Calculated properties

crystal  symmetry  case  theory  remark  result  experiment
ilmenite FeTiO3  R-3  -  revPBE+D3  -  lattice constant a 5.061 Å; lattice constant c 13.942 Å  a = 5.093, c = 14.055 Å (ilmenite)
InP  -  -  rev-vdW-DF2  -  volume 26.0 Å³/atom  volume 25.27 Å³/atom (diffraction)
scheelite-type WPbO4  I41/a  -  MS2  -  computed band gap 3.37 eV  band gap 4.7 eV (thermoluminescence and photocurrent)
Na2O  Fm-3m  -  revPBE  -  formation energy -1.10 eV/atom  formation enthalpy -414.22 kJ/mol (298.15 K)
double perovskite Ba2MgWO6  Fm-3m  -  B3LYP  -  computed least direct gap 4.72 eV  -
C14 Laves phase Fe2Ta  -  -  vdW-DF-cx  -  spin moment of Ta 0.08 μB; spin moment of Fe 0.93 μB  -
Ni4B3  Pnma  -  r²SCAN  -  lattice constant a 11.851 Å; lattice constant b 2.984 Å; lattice constant c 6.519 Å  a = 11.954, b = 2.982, c = 6.568 Å (diffraction, on the paper's own axes)
AlO2H  Pmn21  -  rVV10  -  isotropic shear modulus 127 GPa; isotropic Young's modulus 299 GPa; isotropic Poisson's ratio 0.177; elastic constant C11 392 GPa; elastic constant C12 70.9 GPa; elastic constant C13 99.7 GPa  shear modulus 145.2 GPa (single crystal, Brillouin scattering)
GaNb4S8  F-43m  -  r²SCAN+D4  -  volume 19.2 Å³/atom  volume 19.14 Å³/atom (293 K, diffraction)
ZnDyCsTe3  Cmcm  on the r2SCAN+rVV10 structure  DD-r²SCANH  4f levels left out  computed band gap 2.52 eV  band gap 2.12 eV (approximate value)
Pb5S2I6  C2/m  -  r²SCAN+D3  -  volume 36.1 Å³/atom  volume 35.26 Å³/atom (diffraction)
antifluorite K2Se  -  -  GGA-PBE  -  lattice constant a 7.743 Å  a = 7.68 Å (fluorite, X-ray diffraction)
SnCdTl2Se4  I-42m  -  GGA-PBEsol  -  formation energy -0.42 eV/atom  -
cubic ZrO2  Fm-3m  -  revPBE  -  TO phonon at Γ 203 cm⁻¹  zone-centre TO phonon 354 cm⁻¹ (fluorite)
FeOCl  Pmmn  -  rVV10  -  bulk modulus 44 GPa  bulk modulus 45 GPa (FeOCl type, 6 K, XRD equation of state)
Pb5Ge3O11  P3  -  revPBE  -  computed least direct gap 2.67 eV  band gap 3.2 eV (single crystal, approximate)